Measurements on unstrained Zn2SiO4 (R-3) find a volume of 12.42 Å³/atom (diffraction). Within MACE-MPA-0 (machine-learned potential), zinc silicate phase II (uniaxial [001] strain of +3.6%) is found to have a mean atomic volume of 12 Å³/atom.
Zn5SeTe4 (space group R3m) was studied in PBE+D3, where its mean atomic volume equals 28 Å³/atom.